| Formula | Space group | System | Method | Cell volume per atom [Å³ per atom] | measured |
|---|---|---|---|---|---|
| Pd2BiAsBr2 | #4 | - | GGA-PBE | 25.8 | - |
| zinc-blende GaN | - | - | GGA-PBE | 11.8 | GaN (P63mc): volume = 11.52 Å³/atom (diffraction) |
| NiAuMg2 | #123 | - | GGA-PBE | 16.1 | - |
| Co | Fm-3m | - | PET-OMat-S (machine-learned potential) | 10.9 | volume = 11.17 Å³/atom (diffraction) |
| KLaHfTiO6 | #25 | superlattice period 2 + 2 | GGA-PBEsol | 12.8 | - |
| Ir2Cu3Ni3 | #13 | superlattice period 2 + 2 | GGA-PBE | 12.5 | - |
| WGeSi | #65 | - | GGA-PBE | 14.6 | - |
| V3Mn3Sn2 | #187 | - | PET-OMat-S (machine-learned potential) | 14.5 | - |
| Zr2Ta2C2PN | #123 | superlattice period 1 + 1 | MACE-MPA-0 (machine-learned potential) | 12.8 | - |
| V2SSeTe2 | P3m1 | - | PBE+D3(BJ) | 20.8 | - |
| Sn2S2SeTe | Pm | - | GGA-PBEsol | 25.6 | - |
| SnSi3 | Pmn21 | - | SevenNet-l3i5 (machine-learned potential) | 24.0 | - |
| HfZrCo4 | #216 | superlattice period 1 + 1 | r²SCAN | 13.2 | - |
| Au2Ni2Pd2InGe | P3m1 | 1 + 1 superlattice | GGA-PBEsol | 15.2 | - |
| Sc2ZrAs2Se2 | #47 | - | MACE-MPA-0 (machine-learned potential) | 22.6 | - |
| AlAs | - | - | PET-MAD-S 1.6 (machine-learned potential) | 22.9 | volume = 22.67 Å³/atom (diffraction) |